DFT results

Compound  Symmetry  System  experiment  Theory  Remark  Result
ordered In0.75Ga0.25P0.25As0.75  Cm, no. 8  +2% biaxial strain in (001), no Poisson relaxation  -  HSE  -  theoretical energy gap 0.37 eV
V4CrRu3  P4/mmm  -  -  PET-OMat-S (machine-learned potential)  -  frequency of the lowest Γ-point optical mode (negative values denote imaginary frequencies) 79.42 cm⁻¹
sodium zinc aluminum selenide NaZn2AlSe4  Ama2, no. 40  -  -  r²SCANh  -  theoretical energy gap 1.93 eV
K2NaLaF6  P4/mbm  -  -  BLYP+D3  -  V/N 18.8 Å^3/atom
tin titanium hydride SnTiH6  Fm-3m, no. 225  -  -  optB86b-vdW  -  magnetic moment per atom 0.22 Bohr magnetons per atom
Ir7Ni2  P-31m  -  -  GGA-PBEsol  -  V/N 13.4 Å^3/atom
barium magnesium phosphide Ba2MgP2  Cmc21, no. 36  -  -  r²SCAN  -  CBM effective mass 0.47 m_0
cesium beryllium arsenide Cs4BeAs2  R-3m, no. 166  -  -  r²SCAN  -  heat of formation -0.56 eV per atom
Co-Ni-Al compound CoNi3Al2  P4mm, no. 99  -  -  optB88-vdW  -  density of electronic states g(E) within roughly 0.2 eV on either side of the Fermi level 1.009 states/eV per atom; spin polarization near the Fermi level -33.45 %; maximum local spin moment 0.493 μB
silver oxide Ag2O3  Fdd2, no. 43  biaxial ε∥ = +2%, (100) plane  unstrained Ag2O3 (Fdd2): volume = 12.36 Å³/atom (diffraction)  r²SCAN  -  V/N 12.8 Å^3/atom
TiInAgCu2Se4  P-42m, no. 111  -  -  TPSS  -  theoretical energy gap 1.24 eV
Ti-Ta-Co-Al compound Ti3TaCo4Al4  Pmm2, no. 25  biaxial ε∥ = -0.5%, (001) plane  -  r²SCAN  -  density of electronic states g(E) within roughly 0.4 eV on either side of the Fermi level 0.909 states/eV per atom; strain-induced change in total energy 0.432 meV per atom; mean in-plane normal stress in the tension-positive convention -1.100 GPa
Nb-W-Co-Ni compound Nb2WCo4Ni  Pmmm, no. 47  -  -  r²SCAN  -  heat of formation 0.05 eV per atom
PbH3BrClF  Pnma, no. 62  -  -  vdW-DF-cx  -  reciprocal of the direction-averaged inverse hole effective mass 2.738 m_0
cesium chromium sulfide Cs4CrS4  I-42m, no. 121  -  -  MGGAC  -  maximum local spin moment 2.040 μB
ordered NaIn0.5Al0.5Se2  I-4, no. 82  -  -  AM05  -  V/N 28.6 Å^3/atom
ordered Sn2PbS1.5Te1.5  P3m1, no. 156  -  -  GGA-PBEsol  doubtful: the gap is so narrow that the bands may be crossed or inverted  theoretical minimum direct band gap 0.100 eV
Ti2BAs  Cmcm, no. 63  -  -  r²SCAN  -  heat of formation -0.82 eV per atom
Mn-Fe-Co compound Mn6FeCo5  Immm, no. 71  -  -  TASK  -  theoretical energy gap 0.00 eV
C5H7N11O6  P-1  at 0.5 GPa  -  rVV10  doubtful  reciprocal of the direction-averaged inverse hole effective mass 4.612 m_0
lead niobium titanium oxide Pb3Nb2TiO9  P-3m1, no. 164  in the Ba3Nb2TiO9 lattice  -  optB86b-vdW  -  density of electronic states g(E) within roughly 0.4 eV on either side of the Fermi level 0.337 states/eV per atom
ordered Cd0.4Zn0.6S0.8Te0.2  R3m, no. 160  in the Mg2Zn3S4Te lattice  -  M08-SO  -  optical absorption threshold at 10 per micron 4.828 eV; optical reflectance for 589 nm light 15.89 %; index of refraction n for 589 nm light 2.326; k at 589 nm 0.001; index of refraction n for 193 nm light 3.158; k at 193 nm 0.827
CsRbBrI  P4/mmm  -3% uniaxial strain along [100], other dimensions held  -  GGA-PBEsol  -  strain-induced change in total energy 2.931 meV per atom; uniaxial stress (tension positive) -0.582 GPa
indium telluride In7Te10  R32, no. 155  at 3 GPa  -  CAM-B3LYP  -  theoretical energy gap 4.24 eV
ordered Zr0.5Ti0.5Se2  P2/m, no. 10  biaxial ε∥ = -1%, (001) plane  -  vdW-DF-cx  -  density of electronic states g(E) within roughly 0.2 eV on either side of the Fermi level 0.207 states/eV per atom
Zn2Cd2SSe3  P-421m  -  -  B3PW91  -  optical reflectance for 589 nm light 19.31 %; index of refraction n for 589 nm light 2.568; k at 589 nm 0.002; index of refraction n for 193 nm light 3.060; k at 193 nm 1.596
Zr-Ta-Fe compound ZrTa2Fe3  P4/mmm, no. 123  -  -  r²SCAN  -  magnetic moment per atom 0.38 Bohr magnetons per atom
BaSbTe2F  P21/c, no. 14  -  -  SevenNet-l3i5+D3(BJ) (machine-learned potential)  without LO-TO splitting  maximum zone-center phonon frequency (no LO-TO splitting) 249 cm⁻¹
zirconium tungsten titanium silicide ZrWTi2Si4  Pmmm, no. 47  -  -  r²SCAN+rVV10  -  density of electronic states g(E) within roughly 0.2 eV on either side of the Fermi level 0.579 states/eV per atom
Ni8Zn5HgGe2  Cmmm  +1.6% biaxial strain in the (001) plane  -  GGA-PBEsol  -  V/N 12.2 Å^3/atom
magnesium platinum silicide MgPtSi  Pnma, no. 62  -  -  MACE-MPA-0 (machine-learned potential)  -  frequency of the lowest Γ-point optical mode (negative values denote imaginary frequencies) 25.90 cm⁻¹
Pb2BO3Br  P321, no. 150  -  -  GGA-PBEsol  -  elastic stiffness coefficient c13 15.23 GPa; elastic stiffness coefficient c33 37.22 GPa; elastic stiffness coefficient c44 13.22 GPa; νH 0.300; longitudinal wave speed cL in a polycrystal 2.865 km s⁻¹; transverse acoustic velocity vT in polycrystalline form 1.531 km s⁻¹